Relaxed structures from a DFT study of Li on Al's site in Y3Al5O12 (Ia-3d)

They can include metastable forms and reference structures, such as a clean host or a free molecule. Learned potentials proposed many of the starting structures, and made any amorphous part.

A periodic cell (Al19LiO48Y12, charge -1, net moment 1 μB), relaxed in DD-RSH-CAM with forces of up to 0.17 eV/Å left:
80
Lattice="6.0052 6.0052 -6.0052 6.0052 6.0052 6.0052 6.0052 -6.0052 -6.0052" pbc="T T T"
O 11.654 0.593 -10.218
Al 10.524 0.006 -9.004
O 13.203 2.433 -8.64
O 9.371 1.212 -8.433
Al 12 2.994 -7.513
O 8.415 3.366 -7.213
O 7.77 -0.324 -6.608
O 6.588 -4.21 -6.366
O 11.402 1.81 -6.357
O 12.641 4.201 -6.434
Al 6.011 -5.994 -5.993
Al 8.99 -1.478 -6.034
Al 12.011 0.008 -6.006
Y 9.008 1.518 -6.005
Al 9.007 4.508 -6.004
Y 15.012 4.5 -6.032
Al 12.035 5.98 -5.999
Al 6.016 -0.011 -5.901
O 6.607 1.806 -5.622
O 10.2 -0.348 -5.435
O 7.788 5.629 -5.44
O 13.848 6.364 -5.427
O 8.373 -2.562 -4.814
O 14.44 2.654 -4.803
O 9.585 3.374 -4.79
Y 6.005 -3.027 -4.495
Al 5.985 3 -4.497
Y 11.994 3.079 -4.507
O 11.805 5.318 -4.299
O 6.365 -0.578 -4.178
O 12.358 0.574 -4.21
O 9.25 7.294 -3.699
O 8.647 1.203 -3.589
O 15.38 4.799 -3.582
O 4.783 2.402 -3.358
O 7.185 3.562 -3.37
O 13.211 8.4 -3.355
Li 10.442 5.904 -3.196
Y 13.492 5.961 -3.099
Y 4.486 -0.018 -2.961
Al 7.513 0.002 -2.976
Y 10.509 0.017 -3.009
Al 3.001 2.989 -2.996
Al 8.984 3.025 -2.975
Y 7.598 6.013 -2.992
O 4.782 -2.416 -2.64
O 10.801 2.422 -2.63
O 13.234 3.583 -2.623
O 8.662 -1.206 -2.406
O 2.634 1.202 -2.435
O 9.244 4.728 -2.32
O 6.364 0.584 -1.784
O 5.65 5.43 -1.786
O 11.736 6.657 -1.677
Y 6.013 3.007 -1.497
Al 12.012 3.013 -1.495
Y 12.026 9.08 -1.498
O 8.384 2.578 -1.2
O 3.59 3.365 -1.202
O 9.625 8.623 -1.219
O 4.217 -0.373 -0.59
O 10.237 0.361 -0.597
O 7.792 6.391 -0.558
O 11.45 4.22 -0.338
Y 9.02 4.5 -0.083
Al 9.034 1.496 0.001
Al 9.018 7.508 0.006
Y 3.023 1.507 0.084
O 5.434 1.782 0.364
O 6.588 4.207 0.362
O 11.41 10.218 0.367
O 10.23 6.367 0.586
O 9.606 2.647 1.198
Al 6.007 2.992 1.502
O 8.636 4.786 2.434
O 4.804 3.604 2.632
Al 2.993 2.985 2.97
Al 9.006 2.996 2.99
Al 7.502 6.003 2.993
O 6.368 5.412 4.212

A periodic cell (Al19LiO48Y12), relaxed in DD-RSH-CAM with forces of up to 0.18 eV/Å left:
80
Lattice="6.0052 6.0052 -6.0052 6.0052 6.0052 6.0052 6.0052 -6.0052 -6.0052" pbc="T T T"
O 11.678 0.589 -10.218
Al 10.573 -0.007 -9.004
O 13.177 2.526 -8.565
O 9.463 1.228 -8.409
Al 11.97 3.07 -7.439
O 8.453 3.372 -7.192
O 7.808 -0.338 -6.608
O 6.608 -4.223 -6.356
O 11.421 1.806 -6.343
O 12.511 4.269 -6.221
Al 9.026 -1.487 -6.023
Y 9.054 1.517 -6.006
Al 9.043 4.508 -5.973
Y 15.056 4.475 -5.994
Al 6.028 5.998 -5.996
Al 6.062 -0.101 -5.891
O 6.505 1.722 -5.784
O 10.238 -0.353 -5.437
O 7.791 5.605 -5.444
O 13.808 6.329 -5.395
O 8.37 -2.534 -4.8
O 14.457 2.617 -4.81
O 9.649 3.376 -4.766
Al 5.964 2.919 -4.564
Y 6.018 -3.042 -4.467
Y 12.034 2.909 -4.441
O 6.38 -0.592 -4.176
O 12.372 0.593 -4.197
O 9.121 7.323 -3.701
O 8.665 1.185 -3.634
O 15.466 4.765 -3.591
O 11.683 5.621 -3.626
O 4.78 2.345 -3.391
O 7.17 3.461 -3.437
O 13.275 8.45 -3.363
Al 3.026 -2.971 -3.007
Al 8.97 -3.005 -3.017
Y 4.481 -0.008 -3.004
Al 7.541 -0.008 -3.003
Y 10.515 -0.006 -2.999
Al 3.025 2.955 -2.99
Al 8.967 2.994 -2.981
Y 7.542 6.007 -3
Li 10.117 5.999 -3.004
Y 13.685 6.001 -2.996
O 4.783 -2.359 -2.609
O 10.814 2.399 -2.601
O 13.276 3.542 -2.636
O 8.665 -1.198 -2.365
O 2.645 1.184 -2.409
O 9.113 4.677 -2.297
O 11.681 6.369 -2.332
O 6.379 0.576 -1.83
O 5.674 5.4 -1.786
Y 12.036 9.086 -1.558
Y 6.015 3.024 -1.531
Al 12.046 3.005 -1.487
O 8.369 2.521 -1.197
O 3.623 3.356 -1.199
O 9.648 8.622 -1.229
O 10.236 0.338 -0.56
O 7.791 6.389 -0.558
O 4.257 -0.338 -0.506
O 11.486 4.209 -0.34
Al 6.063 0.086 -0.118
Y 9.002 4.479 -0.087
Al 9.024 1.472 0.026
Al 6.028 5.997 -0.001
Al 9.042 7.486 -0.025
Y 2.991 1.512 0.096
O 5.481 1.777 0.346
O 11.42 10.189 0.345
O 6.61 4.207 0.356
O 10.261 6.329 0.515
O 9.627 2.634 1.206
Al 6.041 2.983 1.491
O 8.648 4.804 2.419
O 4.81 3.591 2.606
Al 7.511 5.997 3.008
O 6.364 5.396 4.204

A periodic cell (Al19LiO48Y12, charge +4), relaxed in DD-RSH-CAM with forces of up to 0.23 eV/Å left:
80
Lattice="6.0052 6.0052 -6.0052 6.0052 6.0052 6.0052 6.0052 -6.0052 -6.0052" pbc="T T T"
O 11.634 0.628 -10.202
Al 10.487 0 -9.019
Al 8.999 2.978 -8.942
O 13.275 2.41 -8.667
O 9.34 1.183 -8.391
Al 12.025 3.015 -7.504
O 8.399 3.391 -7.183
O 7.741 -0.367 -6.561
O 6.571 -4.178 -6.403
O 11.455 1.759 -6.414
O 12.541 4.248 -6.318
Y 9.021 1.502 -6.056
Al 9.003 -1.512 -5.994
Al 11.961 -0.013 -6.031
Al 9.002 4.522 -5.955
Y 15.013 4.518 -5.975
Al 6.121 -0.054 -5.733
O 6.526 1.755 -5.705
O 10.199 -0.357 -5.431
O 7.827 5.729 -5.354
O 13.761 6.406 -5.433
O 8.487 -2.718 -4.762
O 14.44 2.601 -4.845
O 9.584 3.325 -4.79
Y 5.951 -3.05 -4.51
Y 12.027 2.879 -4.53
Al 6.015 3.002 -4.521
O 12.374 0.579 -4.23
O 11.56 5.445 -4.221
O 6.353 -0.653 -4.095
O 15.369 4.812 -3.653
O 8.603 1.153 -3.638
O 10.708 6.219 -3.45
O 4.805 2.413 -3.39
O 7.274 3.606 -3.372
O 13.204 8.453 -3.357
Al 8.962 2.809 -3.092
Al 15.018 3.018 -3.07
Y 13.58 6.005 -3.059
Y 10.512 0.02 -3.003
O 9.667 5.469 -2.984
Y 7.397 6.001 -3.017
Al 8.938 -2.751 -2.933
Y 4.478 -0.032 -2.91
Al 7.479 0.028 -2.942
O 10.763 2.439 -2.664
O 13.201 3.623 -2.717
O 4.79 -2.435 -2.625
O 2.628 1.237 -2.442
O 8.616 -1.123 -2.323
O 11.452 6.627 -2.34
O 6.351 0.672 -1.789
O 5.628 5.387 -1.829
Y 5.952 3.04 -1.514
Al 12.007 3.034 -1.548
Y 12.037 9.151 -1.512
O 3.558 3.417 -1.264
Li 10.462 5.521 -1.336
O 9.569 8.637 -1.288
O 8.488 2.764 -1.233
O 7.823 6.283 -0.671
O 4.183 -0.338 -0.618
O 10.21 0.381 -0.587
O 11.443 4.281 -0.426
Y 2.914 1.535 -0.217
Al 5.992 0.078 -0.095
Al 9.001 7.491 -0.078
Al 11.991 0.034 0.002
Al 9.011 1.528 -0.023
Y 8.746 4.45 0.321
O 5.332 1.789 0.374
O 6.522 4.203 0.397
O 10.238 6.299 0.393
O 11.452 10.249 0.376
O 9.581 2.614 1.255
Al 5.929 2.975 1.525
O 8.624 4.807 2.48
O 4.735 3.602 2.663
Al 7.483 6.036 3.019
O 6.358 5.444 4.223

A periodic cell (Al19LiO48Y12, charge +4), relaxed in HSE06 with forces of up to 0.18 eV/Å left:
80
Lattice="6.0052 6.0052 -6.0052 6.0052 6.0052 6.0052 6.0052 -6.0052 -6.0052" pbc="T T T"
O 11.632 0.64 -10.206
Al 10.485 0.001 -9.018
Al 9.001 2.978 -8.938
O 13.283 2.394 -8.661
O 9.341 1.184 -8.375
Al 12.028 3.017 -7.504
O 8.384 3.389 -7.179
O 7.736 -0.377 -6.582
O 6.585 -4.178 -6.406
O 11.445 1.756 -6.416
O 12.557 4.254 -6.318
Y 9.021 1.501 -6.053
Al 9.003 -1.514 -5.995
Al 11.967 -0.016 -6.031
Al 9.006 4.524 -5.96
Y 15.014 4.518 -5.976
Al 6.123 -0.058 -5.736
O 6.534 1.75 -5.712
O 10.2 -0.358 -5.414
O 13.755 6.413 -5.424
O 7.834 5.732 -5.339
O 8.477 -2.726 -4.761
O 14.421 2.605 -4.843
O 9.611 3.33 -4.795
Y 5.957 -3.049 -4.511
Y 12.025 2.884 -4.53
Al 6.019 3.003 -4.522
O 12.377 0.589 -4.233
O 11.545 5.427 -4.233
O 6.367 -0.676 -4.098
O 8.603 1.161 -3.656
O 15.368 4.813 -3.665
O 10.68 6.218 -3.462
O 4.804 2.399 -3.394
O 7.279 3.624 -3.379
O 13.206 8.43 -3.356
Al 8.971 2.829 -3.094
Al 15.014 3.023 -3.069
Y 13.571 6.011 -3.059
Y 10.511 0.019 -3.005
O 9.647 5.435 -2.965
Y 7.401 6.009 -3.018
Al 8.943 -2.76 -2.932
Y 4.483 -0.018 -2.933
Al 7.483 0.033 -2.942
O 10.763 2.434 -2.662
O 13.2 3.644 -2.715
O 4.792 -2.427 -2.627
O 2.629 1.244 -2.437
O 8.617 -1.124 -2.308
O 11.437 6.642 -2.334
O 6.355 0.697 -1.793
O 5.629 5.375 -1.827
Y 5.956 3.039 -1.514
Al 12.008 3.038 -1.547
Y 12.032 9.146 -1.511
O 3.575 3.42 -1.269
Li 10.439 5.518 -1.333
O 9.592 8.628 -1.287
O 8.481 2.779 -1.236
O 7.83 6.279 -0.68
O 4.187 -0.341 -0.641
O 10.21 0.384 -0.604
O 11.414 4.279 -0.421
Y 2.926 1.533 -0.21
Al 5.986 0.075 -0.1
Al 9 7.492 -0.069
Al 11.992 0.039 0.002
Al 9.009 1.531 -0.028
Y 8.757 4.447 0.327
O 5.307 1.784 0.379
O 6.532 4.199 0.397
O 10.237 6.299 0.437
O 11.441 10.254 0.38
O 9.592 2.608 1.258
Al 5.931 2.97 1.525
O 8.626 4.8 2.481
O 4.737 3.611 2.661
Al 7.484 6.036 3.021
O 6.359 5.433 4.227

A periodic cell (Al19LiO48Y12, charge +3, net moment 1 μB), relaxed in HSE06 with forces of up to 0.25 eV/Å left:
80
Lattice="6.0052 6.0052 -6.0052 6.0052 6.0052 6.0052 6.0052 -6.0052 -6.0052" pbc="T T T"
O 11.627 0.646 -10.191
Al 10.469 0.023 -9.006
Al 9.007 3.015 -8.965
O 13.298 2.398 -8.66
O 9.328 1.217 -8.378
Al 12.033 3.012 -7.517
O 8.389 3.412 -7.201
O 7.726 -0.351 -6.548
O 6.615 -4.209 -6.362
O 11.445 1.765 -6.418
O 12.573 4.253 -6.353
Al 5.987 -5.98 -5.981
Al 8.983 -1.508 -5.983
Al 11.973 -0.013 -6.01
Y 8.997 1.518 -6.033
Al 9.009 4.538 -5.963
Y 15.01 4.539 -5.981
Al 6.02 0.055 -5.829
O 6.62 1.832 -5.553
O 10.185 -0.357 -5.402
O 13.726 6.425 -5.437
O 7.806 5.712 -5.347
O 8.479 -2.729 -4.755
O 14.402 2.644 -4.836
O 9.621 3.325 -4.834
Y 5.968 -3.016 -4.511
Y 12.014 2.917 -4.541
Al 5.993 3.063 -4.47
O 6.364 -0.635 -4.165
O 12.366 0.599 -4.229
O 11.443 5.374 -4.133
O 10.115 5.795 -3.909
O 15.327 4.853 -3.653
O 8.632 1.224 -3.615
O 4.767 2.458 -3.357
O 13.192 8.432 -3.366
O 7.233 3.663 -3.342
Al 8.99 2.956 -3.096
Y 13.525 6.124 -3.129
Y 4.476 0.034 -2.998
Y 10.507 0.049 -2.992
Al 7.481 0.068 -2.995
Al 14.984 3.061 -3.043
Y 7.4 6.008 -2.968
Al 8.958 -2.759 -2.931
O 9.51 5.049 -2.833
O 10.788 2.432 -2.66
O 13.16 3.677 -2.68
O 4.806 -2.416 -2.643
O 2.595 1.257 -2.433
O 8.606 -1.111 -2.337
Li 11.099 5.079 -2.058
O 6.349 0.697 -1.814
O 5.609 5.392 -1.808
O 11.873 6.674 -1.637
Al 12.029 2.949 -1.513
Y 5.973 3.048 -1.493
Y 12.054 9.094 -1.468
O 9.608 8.61 -1.278
O 8.479 2.793 -1.242
O 3.546 3.42 -1.247
O 4.195 -0.348 -0.663
O 7.818 6.312 -0.653
O 10.202 0.409 -0.595
O 11.352 4.222 -0.439
Y 2.955 1.511 -0.186
Al 5.969 0.049 -0.119
Al 8.989 1.557 -0.038
Al 9.001 7.5 -0.04
Y 8.918 4.508 0.205
O 5.31 1.778 0.393
O 6.561 4.21 0.393
O 11.393 10.265 0.384
O 10.211 6.374 0.614
O 9.579 2.623 1.247
Al 5.937 2.994 1.522
O 8.635 4.808 2.437
O 4.742 3.603 2.671
Al 7.482 6.018 3.007
O 6.355 5.437 4.229

A periodic cell (Al19LiO48Y12, charge +2, net moment 2 μB), relaxed in HSE06 with forces of up to 0.11 eV/Å left:
80
Lattice="6.0052 6.0052 -6.0052 6.0052 6.0052 6.0052 6.0052 -6.0052 -6.0052" pbc="T T T"
Al 12.008 0.02 -11.98
O 11.663 0.631 -10.208
Al 10.523 0.022 -9.014
O 13.298 2.413 -8.655
O 9.363 1.219 -8.406
Al 12.022 3.007 -7.513
O 8.399 3.393 -7.195
O 7.771 -0.351 -6.582
O 6.624 -4.194 -6.388
O 11.397 1.775 -6.408
O 12.546 4.238 -6.327
Al 9.004 -1.499 -5.985
Al 11.981 -0.007 -6.01
Y 8.995 1.526 -5.991
Al 9.024 4.529 -5.976
Y 15.013 4.512 -5.975
Al 6.026 0 -5.889
O 6.598 1.796 -5.614
O 10.198 -0.354 -5.389
O 13.734 6.348 -5.394
O 7.849 5.711 -5.338
O 8.493 -2.726 -4.759
O 14.407 2.645 -4.826
O 9.658 3.406 -4.773
Y 5.977 -3.034 -4.518
Y 12.01 2.873 -4.532
Al 5.96 3.011 -4.51
O 6.384 -0.642 -4.198
O 12.343 0.615 -4.206
O 11.477 5.654 -4.234
O 10.475 6.329 -3.751
O 8.643 1.251 -3.633
O 15.383 4.832 -3.645
O 4.746 2.409 -3.384
O 7.169 3.598 -3.393
O 13.209 8.426 -3.389
Y 4.472 0.007 -3.057
Al 14.995 3.046 -3.051
Y 13.578 6.077 -3.052
Al 3.004 -2.981 -2.997
Al 7.488 0.082 -3.028
Y 10.501 0.082 -2.955
Al 8.954 3.018 -2.977
Al 8.956 -2.751 -2.933
Y 7.513 5.928 -2.939
O 4.811 -2.413 -2.655
O 13.163 3.693 -2.719
O 10.794 2.415 -2.63
O 2.593 1.251 -2.438
O 8.611 -1.097 -2.347
O 9.141 4.702 -2.243
Li 10.786 5.226 -2.114
O 6.324 0.646 -1.854
O 5.643 5.392 -1.806
O 11.836 6.693 -1.7
Y 5.977 3.035 -1.523
Al 12.037 2.999 -1.525
Y 12.047 9.079 -1.498
O 3.539 3.422 -1.26
O 9.596 8.621 -1.277
O 8.314 2.557 -1.193
O 4.192 -0.339 -0.669
O 10.209 0.375 -0.567
O 7.753 6.395 -0.579
O 11.404 4.254 -0.445
Al 5.981 0.057 -0.16
Y 2.969 1.513 -0.19
Al 8.972 1.49 0.02
Y 8.899 4.474 0.01
Al 9.001 7.5 -0.029
O 5.354 1.817 0.31
O 6.565 4.227 0.37
O 11.399 10.24 0.358
O 10.216 6.356 0.57
O 9.603 2.633 1.214
Al 5.961 3.001 1.488
O 8.628 4.803 2.413
O 4.752 3.581 2.655
Al 7.485 6.005 2.997
O 6.368 5.432 4.234

A periodic cell (Al19LiO48Y12, charge +4), relaxed in DD-RSH-CAM with forces of up to 0.21 eV/Å left:
80
Lattice="6.0052 6.0052 -6.0052 6.0052 6.0052 6.0052 6.0052 -6.0052 -6.0052" pbc="T T T"
O 11.634 0.628 -10.204
Al 10.489 0.001 -9.019
Al 9.006 2.977 -8.938
O 13.274 2.41 -8.669
O 9.345 1.183 -8.385
Al 12.027 3.014 -7.505
O 8.4 3.389 -7.183
O 7.741 -0.367 -6.554
O 6.576 -4.185 -6.408
O 11.454 1.76 -6.414
O 12.535 4.248 -6.317
Y 9.015 1.501 -6.051
Al 8.999 -1.513 -5.995
Al 11.956 -0.012 -6.037
Al 9.001 4.524 -5.952
Y 15.015 4.518 -5.978
Al 6.114 -0.06 -5.733
O 6.521 1.748 -5.7
O 10.198 -0.36 -5.43
O 7.82 5.728 -5.361
O 13.768 6.405 -5.437
O 8.493 -2.723 -4.763
O 14.435 2.598 -4.848
O 9.583 3.33 -4.785
Y 5.951 -3.051 -4.511
Y 12.024 2.881 -4.529
Al 6.011 2.999 -4.52
O 12.376 0.581 -4.234
O 11.567 5.482 -4.217
O 6.357 -0.66 -4.095
O 15.371 4.813 -3.655
O 8.605 1.15 -3.633
O 4.801 2.412 -3.388
O 7.271 3.604 -3.372
O 10.741 6.285 -3.439
O 13.205 8.446 -3.359
Al 8.96 2.805 -3.09
Al 15.015 3.02 -3.071
Y 13.583 6.006 -3.056
Y 10.516 0.012 -3.005
O 9.669 5.569 -3.013
Y 7.396 6.003 -3.025
Al 8.939 -2.759 -2.93
Y 4.476 -0.025 -2.924
Al 7.48 0.022 -2.942
O 10.761 2.444 -2.659
O 13.201 3.619 -2.719
O 4.791 -2.435 -2.624
O 2.624 1.238 -2.447
O 8.619 -1.128 -2.325
O 11.475 6.619 -2.297
O 6.349 0.667 -1.793
O 5.627 5.383 -1.83
Y 5.947 3.036 -1.513
Al 12.01 3.033 -1.546
Y 12.035 9.139 -1.513
Li 10.439 5.471 -1.368
O 3.554 3.414 -1.265
O 9.571 8.631 -1.285
O 8.489 2.768 -1.233
O 7.827 6.276 -0.679
O 4.184 -0.341 -0.62
O 10.212 0.384 -0.591
O 11.442 4.278 -0.427
Y 2.917 1.527 -0.222
Al 5.992 0.078 -0.097
Al 9.002 7.482 -0.078
Al 11.988 0.029 0
Al 9.012 1.53 -0.025
Y 8.738 4.453 0.335
O 5.335 1.794 0.368
O 6.517 4.207 0.4
O 10.231 6.291 0.424
O 11.45 10.244 0.375
O 9.583 2.614 1.254
Al 5.931 2.973 1.525
O 8.62 4.801 2.494
O 4.735 3.598 2.659
Al 7.478 6.035 3.019
O 6.358 5.438 4.223

A periodic cell (Al19LiO48Y12, charge +3, net moment 1 μB), relaxed in DD-RSH-CAM with forces of up to 0.21 eV/Å left:
80
Lattice="6.0052 6.0052 -6.0052 6.0052 6.0052 6.0052 6.0052 -6.0052 -6.0052" pbc="T T T"
O 11.633 0.634 -10.185
Al 10.471 0.022 -9.006
Al 9.006 3.015 -8.966
O 13.293 2.412 -8.667
O 9.326 1.214 -8.397
Al 12.031 3.013 -7.518
O 8.399 3.412 -7.205
O 7.728 -0.346 -6.533
O 6.603 -4.208 -6.364
O 11.461 1.77 -6.415
O 12.561 4.251 -6.356
Al 5.99 -5.977 -5.981
Al 8.98 -1.498 -5.983
Al 11.972 -0.011 -6.01
Y 8.992 1.513 -6.037
Al 9.011 4.538 -5.968
Y 15.015 4.533 -5.985
Al 6.032 0.059 -5.814
O 6.6 1.838 -5.56
O 10.187 -0.353 -5.414
O 7.808 5.71 -5.365
O 13.732 6.415 -5.442
O 8.489 -2.718 -4.753
O 14.416 2.646 -4.837
O 9.602 3.321 -4.838
Y 5.967 -3.014 -4.513
Y 12.017 2.914 -4.542
Al 5.994 3.063 -4.47
O 6.357 -0.613 -4.155
O 12.365 0.59 -4.227
O 11.446 5.367 -4.134
O 10.127 5.787 -3.909
O 8.631 1.221 -3.603
O 15.326 4.855 -3.642
O 4.771 2.474 -3.352
O 13.183 8.439 -3.359
O 7.232 3.647 -3.338
Al 8.989 2.946 -3.1
Y 13.527 6.119 -3.131
Y 4.477 0.038 -2.992
Al 7.481 0.069 -2.989
Y 10.506 0.052 -2.994
Al 14.986 3.059 -3.04
Y 7.405 5.996 -2.97
Al 8.955 -2.745 -2.928
O 9.524 5.034 -2.869
O 10.79 2.439 -2.664
O 13.163 3.651 -2.683
O 4.807 -2.433 -2.646
O 2.6 1.252 -2.439
O 8.61 -1.105 -2.348
Li 11.089 5.071 -2.037
O 6.347 0.681 -1.812
O 5.614 5.404 -1.812
O 11.857 6.666 -1.632
Al 12.028 2.946 -1.517
Y 5.967 3.046 -1.493
Y 12.059 9.118 -1.465
O 9.591 8.621 -1.275
O 8.49 2.787 -1.241
O 3.531 3.422 -1.243
O 4.196 -0.344 -0.655
O 10.199 0.407 -0.579
O 7.818 6.314 -0.643
O 11.367 4.218 -0.439
Y 2.951 1.515 -0.192
Al 5.971 0.047 -0.117
Al 8.988 1.554 -0.035
Al 9.002 7.503 -0.041
Y 8.904 4.51 0.214
O 5.331 1.783 0.382
O 6.55 4.21 0.394
O 11.411 10.268 0.386
O 10.213 6.372 0.599
O 9.56 2.627 1.245
Al 5.933 2.994 1.522
O 8.632 4.811 2.448
O 4.742 3.595 2.675
Al 7.48 6.022 3.008
O 6.354 5.45 4.228

A periodic cell (Al19LiO48Y12, charge +2, net moment 2 μB), relaxed in DD-RSH-CAM with forces of up to 0.45 eV/Å left:
80
Lattice="6.0052 6.0052 -6.0052 6.0052 6.0052 6.0052 6.0052 -6.0052 -6.0052" pbc="T T T"
Al 12.005 0.021 -11.98
O 11.661 0.62 -10.209
Al 10.52 0.023 -9.016
O 13.289 2.437 -8.666
O 9.359 1.215 -8.422
Al 12.02 3.006 -7.519
O 8.411 3.393 -7.195
O 7.766 -0.343 -6.553
O 6.61 -4.19 -6.389
O 11.412 1.782 -6.405
O 12.537 4.232 -6.34
Al 9.002 -1.491 -5.986
Al 11.976 -0.003 -6.01
Y 8.989 1.531 -5.983
Al 9.019 4.534 -5.978
Y 15.02 4.508 -5.975
Al 6.028 0.001 -5.869
O 6.587 1.8 -5.605
O 10.196 -0.344 -5.403
O 7.846 5.716 -5.351
O 13.75 6.345 -5.406
O 8.507 -2.716 -4.762
O 14.423 2.644 -4.826
O 9.629 3.407 -4.774
Y 5.978 -3.033 -4.517
Y 12.011 2.881 -4.531
Al 5.958 3.01 -4.506
O 11.513 5.619 -4.274
O 6.378 -0.621 -4.187
O 12.341 0.61 -4.201
O 10.501 6.279 -3.791
O 8.639 1.252 -3.61
O 15.383 4.833 -3.635
O 4.747 2.42 -3.38
O 7.159 3.59 -3.385
O 13.211 8.438 -3.392
Y 13.586 6.071 -3.079
Al 3.003 -2.983 -3
Y 4.468 0.005 -3.048
Al 7.489 0.08 -3.016
Al 8.942 3.018 -2.968
Al 15 3.043 -3.049
Al 8.954 -2.743 -2.936
Y 10.501 0.093 -2.948
Y 7.5 5.91 -2.94
O 4.807 -2.428 -2.657
O 13.171 3.673 -2.72
O 10.794 2.43 -2.629
O 8.621 -1.095 -2.36
O 2.594 1.247 -2.446
O 9.125 4.692 -2.238
Li 10.763 5.222 -2.112
O 6.324 0.631 -1.848
O 5.638 5.407 -1.81
O 11.875 6.682 -1.695
Y 5.973 3.03 -1.52
Al 12.039 3.005 -1.528
Y 12.067 9.1 -1.495
O 3.522 3.42 -1.253
O 9.575 8.622 -1.277
O 8.319 2.551 -1.183
O 4.189 -0.337 -0.66
O 10.211 0.377 -0.555
O 7.75 6.394 -0.569
O 11.423 4.261 -0.452
Al 5.981 0.054 -0.158
Y 2.961 1.516 -0.197
Al 8.978 1.492 0.023
Y 8.889 4.476 0.01
Al 8.998 7.499 -0.03
O 5.375 1.818 0.314
O 6.548 4.228 0.371
O 11.413 10.239 0.361
O 10.215 6.355 0.551
O 9.595 2.64 1.211
Al 5.96 3.004 1.492
O 8.627 4.804 2.426
O 4.754 3.564 2.662
Al 7.486 6.007 2.994
O 6.37 5.446 4.231
